Calculated properties

compound & space group & system & functional & remark & result & experiment \\
\hline
Al1 Li2 O4 Pr1 & I-42m & - & HSE06 hybrid DFT & 4f levels left out & calculated minimum direct band gap 6.46 eV & - \\
CaPb2MgO6 & Pmn21 & - & r2SCAN meta-GGA & - & ΔH$_f$ -1.8 eV atom⁻¹ & - \\
Bi1 Cs1 O2 & C2/c & - & HSE06 hybrid DFT & - & calculated VBM–CBM gap 3.4 eV & - \\
tribarium silicate (Ba$_3$SiO$_5$) & I4/mcm & face: (0 0 1) & r2SCAN+rVV10, with faces that a learned potential relaxed and DFT didn't & - & formation energy of a 5 nm nanoparticle from MLIP-relaxed slabs (no DFT relaxation) -3.107 eV atom⁻¹ & - \\
Be4 Ge1 S6 & I-42d & - & HSE06 hybrid DFT & - & ΔH$_f$ -0.9 eV atom⁻¹ & - \\
h-BN-type ZnO & P63/mmc & - & HSE06 hybrid DFT & - & calculated minimum direct band gap 2.81 eV & ZnO (P63mc): band gap = 3.37 eV (300 K) \\
AgCd3Pd(PO4)3 & C2/c & (010) surface, slab: large & the study of adsorption in HSE06+D4 (starting from r2SCAN+rVV10's structures) & - & HSE06-D4 adsorption energy of CO -0.48 eV & - \\
Au2 C2 Ta2 W1 & R3m & - & r2SCAN meta-GGA & - & net magnetic moment μ 0.0 μB per atom & - \\
H1 Mg8 N24 Zr16 & P1 & no spin & r2SCAN meta-GGA & - & mass density 5.92 g/cm^3; energy of cohesion 6.20 eV atom⁻¹; total DOS at the Fermi energy 0.164 per eV per atom & - \\
(001)-oriented α-molybdenum disilicide surface & - & slab: large & BEEF-vdW, on RPBE's structures & - & CO adsorption energy (BEEF-vdW) -0.37 eV & - \\
L12 YPd$_3$ & Pm-3m & - & r2SCAN meta-GGA & - & ΔH$_f$ -0.9 eV atom⁻¹ & formation enthalpy = -316 kJ/mol (direct synthesis calorimetry) \\
C4 Mo35 & I4/mmm & - & r2SCAN meta-GGA & - & calculated VBM–CBM gap 0.0 eV & - \\
Ba4 La12 Ni16 Sb3 Sn29 & Cmm2 & - & r2SCAN meta-GGA & - & volume 24 Å³/atom & - \\
(314)-oriented Cu1 S14 Tl1 Zn12 surface & P1 & - & r2SCAN meta-GGA & - & surface energy σ 0.5 J m-2 & - \\
yttrium oxyiodide (YOI) & P4/nmm & - & HSE06 hybrid DFT & - & calculated minimum direct band gap 4.81 eV & - \\
Cs2 O7 Pb2 Ti2 & P-3m1 & - & r2SCAN meta-GGA & - & mass density 5.32 g/cm^3; energy of cohesion 5.20 eV atom⁻¹ & - \\